| compound | space group | case | functional | remark | result | expt. |
|---|---|---|---|---|---|---|
| Zn2STe | P-4m2 | - | PBEsol on HSE06 bands + spin-orbit coupling | - | electron mobility (directional average, 300 K) 524.7 cm² V⁻¹ s⁻¹; mobility of electrons within the basal plane at T = 300 K 501.9 cm² V⁻¹ s⁻¹; mobility of electrons parallel to the c axis at T = 300 K 570.4 cm² V⁻¹ s⁻¹; hole mobility μ$_{h}$ at 300 K (averaged over directions) 184.7 cm² V⁻¹ s⁻¹; μ$_{h}$ (⊥ c, 300 K) 224.1 cm² V⁻¹ s⁻¹; c-axis hole mobility at 300 K 105.8 cm² V⁻¹ s⁻¹ | - |
| hcp hafnium | - | - | PET-OMAD-S (machine-learned potential) | - | average volume per atom 21.7 Å³ per atom | volume 22.35 Å³/atom (diffraction) |
| hexagonal Li3P | P63/mmc | +1% biaxial strain in the (11-20) plane | DFT-PBEsol | - | density ρ 1.477 g/cm³; (11-20) out-of-plane strain -0.261 % | unstrained Li3P (hexagonal, P63/mmc): density 1.43 g/cm³ |
| rock-salt zinc sulfide | Fm-3m | - | MS2 | - | calculated VBM–CBM gap 0.00 eV | ZnS (cubic, F-43m): band gap 3.8 eV (single crystal) |
| NaSbSe$_{2}$ | R-3m | - | DFT-PBEsol | - | G$_{H}$ 23.03 GPa; Hill-averaged Young's modulus 57.80 GPa; elastic stiffness constant C$_{11}$ 81.46 GPa; elastic stiffness constant C$_{12}$ 23.41 GPa; elastic stiffness constant C$_{13}$ 24.38 GPa | - |
| Ga2AlN3 | P3m1 | - | DFT-PBEsol | without LO-TO splitting | highest-frequency Γ mode without LO–TO splitting 746 1/cm | - |
| CdZnSe$_{2}$ | P-4m2 | - | PBEsol on HSE06 bands + spin-orbit coupling | - | electron mobility (directional average, 300 K) 745.9 cm² V⁻¹ s⁻¹; mobility of electrons within the basal plane at T = 300 K 754.2 cm² V⁻¹ s⁻¹; mobility of electrons parallel to the c axis at T = 300 K 729.4 cm² V⁻¹ s⁻¹; hole mobility μ$_{h}$ at 300 K (averaged over directions) 69.58 cm² V⁻¹ s⁻¹; μ$_{h}$ (⊥ c, 300 K) 77.65 cm² V⁻¹ s⁻¹; c-axis hole mobility at 300 K 53.42 cm² V⁻¹ s⁻¹ | - |
| rock-salt HfC | Fm-3m | at 4 GPa | DFT-PBE | - | average volume per atom 12.3 Å³ per atom | - |
| ThCr2Si2-type BaRu$_{2}$As$_{2}$ | - | - | WC | - | density of states N(E) averaged over approximately E$_{F}$ ± 0.2 eV 0.365 states/eV per atom | - |
| Pt (platinum) | Fm-3m | - | DFT-r2SCAN | - | electron-phonon interaction constant lambda 0.698; electron mean free path (EMFP) at 300 K 5.057 nm | electron–phonon coupling constant 0.6 (empirical, from tunnelling, Tc and specific heat) |
| zinc-blende cadmium selenide | - | - | DFT-PBEsol | - | average volume per atom 28.2 Å³ per atom | CdSe (P63mc): volume 28.05 Å³/atom (diffraction) |
| fluorite-type SrCl2 | Fm-3m | - | HSE06@PBE | - | calculated VBM–CBM gap 6.70 eV | band gap 7.5 eV (Cl K and L2) |